Co6TaW in P4/mmm | SevenNet-0 (machine-learned potential) | V/N: 11.9 Å³ per atom
Cd4PTe2Br in Pmm2 | PET-MAD-S 1.6 (machine-learned potential) | V/N: 32.6 Å³ per atom
BiCrMoSb3 in Pm, -1.2% strain applied along the [100] axis | DFT (PBEsol) | V/N: 23.0 Å³ per atom
ferberite (iron(II) tungstate), -0.8% strain applied along the [001] axis | DFT (PBE) | V/N: 11.2 Å³ per atom; vs experimental value: unstrained FeWO4 (P2/c): volume 11.25 Å³/atom (diffraction)
Co2Sb2TiZr in P-4m2 | PET-OMat-S+D3(BJ) (machine-learned potential) | V/N: 17.4 Å³ per atom
CoNi3Si8 in C2/m | GFN1-xTB (tight binding) | V/N: 14.5 Å³ per atom
silver bismuth disulfide in R-3m | r2SCAN meta-GGA | V/N: 22.2 Å³ per atom; vs experimental value: AgBiS2 (P-3m1): volume 22.79 Å³/atom (diffraction)
C2Si3Sn3 in P3m1 | DFT (PBEsol) | V/N: 17.5 Å³ per atom